formula  space group  system  observed  theory  result
Cu2Al2SbPCl2  C2, No. 5  -0.8% (100) biaxial strain  -  PBE  lattice parameter a 12.49 angstrom; cell length b 5.719 angstrom; unit-cell edge length c 6.430 angstrom; density 3.261 g/cc; nearest-neighbor distance averaged over all atoms 2.286 angstrom; d_min(Cu–first shell) 2.183 angstrom
Zr3V2Si3  Cmcm, No. 63  -  -  PBE  total magnetic moment per atom 0.00 μ_B/atom
ReMoSe4  P21/m  -  -  PBE+D3(BJ)  average volume per atom 20.0 Å³/atom
PtNi3Ge2Si2  P4mm, No. 99  -1% (001) biaxial strain  -  rVV10  electronic density of states near the Fermi level (within about 0.2 eV) 0.324 states/eV per atom
MgZnO2  R3m, No. 160  -1.5% (0001) biaxial strain  MgZnO2 (alloy, P63mc): band gap = 4.5 eV (film)  r2SCAN  theoretical minimum direct band gap 2.159 eV
TiTaC2  P4/mmm, No. 123  -  -  LDA  electronic density of states near the Fermi level (within about 0.2 eV) 0.306 states/eV per atom; average band velocity magnitude at EF 6.677 10⁵ m/s
WMo2  C2/m, No. 12  -  -  PBEsol  average volume per atom 15.4 Å³/atom
LaPd2Ge2  I4/mmm  -1.5% uniaxial strain along [001]  -  PBEsol  average volume per atom 18.9 Å³/atom
YInTe2Cl2  -  free-standing 2D crystal, biaxially strained in plane by +1.2%  -  GLLB-SC  directionally averaged hole effective mass (harmonic mean) 0.781 m_0
sodium indium tungstate (NaInW2O8)  I-4, No. 82  -  -  PBE  average electron effective mass 0.81 m_0
Al6P2NAs3  P31m, No. 157  -  -  GFN1-xTB (tight binding)  G_VRH 31.41 GPa; modulus of elasticity (Hill average) 82.08 GPa; C11 117.6 GPa; C12 56.94 GPa; C13 37.23 GPa; C33 138.6 GPa
HfZr3S8  Pmm2, No. 25  -  -  r²SCAN0  theoretical band gap Eg 2.62 eV